{"compound": "Cu2SiO3", "space_group": "Cmc21", "system": "(110) surface, 4.7 Å film", "method": "sX-LDA", "remark": "doubtful: it includes the strain energy of another functional's geometry", "surface energy γ [J/m^2]": 0.65}
{"compound": "Au₃Lu", "system": "slab model of the (100) surface, around 7 Å in thickness", "method": "MVS", "WF [eV]": 4.06}
{"compound": "tetragonal PdAg₂ScIn₂", "space_group": "#139", "method": "r2SCAN meta-GGA", "ΔH_f [eV per atom]": -0.34}
{"compound": "TaWMo2N4", "space_group": "C2", "system": "neutral N interstitial, 24-atom cell, from the pure elements", "method": "HSE06 hybrid DFT", "remark": "doubtful: it includes the strain energy of another functional's geometry", "formation enthalpy [eV]": 2.40}
{"compound": "Ga4AlP4As", "space_group": "I-4m2", "method": "r2SCAN meta-GGA", "calculated E_g [eV]": 1.72}
{"compound": "CuAl2-type NiTa₂", "space_group": "#140", "lab value": "volume = 15.55 Å³/atom (diffraction)", "method": "PET-OMat-S (machine-learned potential)", "mean atomic volume [Å3/atom]": 15.6}
{"compound": "tetragonal MnCs₂F₂Cl₄", "space_group": "#139", "system": "(100) facet, 6.9 Å slab", "method": "HISS", "net spin moment [μB per atom]": 0.33}
{"compound": "orthorhombic NbTiSi₄", "space_group": "#22", "method": "PET-MAD-S 1.6 (machine-learned potential)", "mean atomic volume [Å3/atom]": 14.2}
{"compound": "tetragonal disilicon carbide", "space_group": "#141", "system": "(110) facet, 6.9 Å slab", "method": "HSE03", "calculated E_g [eV]": 0.00}
{"compound": "rhombohedral GaCuNiLa", "space_group": "#160", "system": "(112̄0) facet, 10.5 Å slab", "method": "r²SCAN+rVV10", "surface energy γ [J/m^2]": 1.49}
{"compound": "monoclinic Sb₂Te₃Se₂", "space_group": "#8", "method": "HSE06+D3(BJ)", "remark": "doubtful: the cell and its end members may not have kept one structure", "Sb₂Te₅–Sb₂Se₅ mixing energy (C2/m endmembers as reference) [meV atom⁻¹]": 27.75}
{"compound": "monoclinic Sr₂H₃B₅O₁₁", "space_group": "#5", "system": "neutral B self-interstitial (Bᵢ), 42-atom supercell, referenced to the pure elements", "method": "r²SCAN+D3(BJ)", "remark": "doubtful: it includes the strain energy of another functional's geometry", "formation enthalpy [eV]": 2.06}